Computed values

TaNbMn4 (P-3m1) by r2SCAN -> cell volume per atom 14 Å³ per atom
FePdP6 (C2/m) by r2SCAN -> cell volume per atom 15 Å³ per atom
tetragonal Ga4InTi5 (P4/mmm) by r2SCAN -> cell volume per atom 16 Å³ per atom
orthorhombic Fe2YBC (Cmcm) by r2SCAN -> cell volume per atom 12 Å³ per atom
rhombohedral Ra2SeS (R-3m) by r2SCAN+rVV10 -> cell volume per atom 37 Å³ per atom
tetragonal PtRh2V3 (P4/mmm) by r2SCAN -> cell volume per atom 14 Å³ per atom
Ba2YGeTe5 (Cmc21) by r2SCAN+rVV10 -> cell volume per atom 36 Å³ per atom
hexagonal CuPt4La (P-6m2) by r2SCAN -> cell volume per atom 18 Å³ per atom
C18H12N2O4 (P-1) by r2SCAN+rVV10 -> cell volume per atom 10 Å³ per atom; vs lab value: volume 10.91 Å³/atom (295 K, diffraction)
hexagonal Ba7H12Cl2 (P-6) by r2SCAN -> cell volume per atom 20 Å³ per atom
monoclinic TlNaK2Br6 (P21/c) by r2SCAN+rVV10 -> cell volume per atom 31 Å³ per atom
tetragonal GaRh6Mn (P4/mmm) by r2SCAN -> cell volume per atom 14 Å³ per atom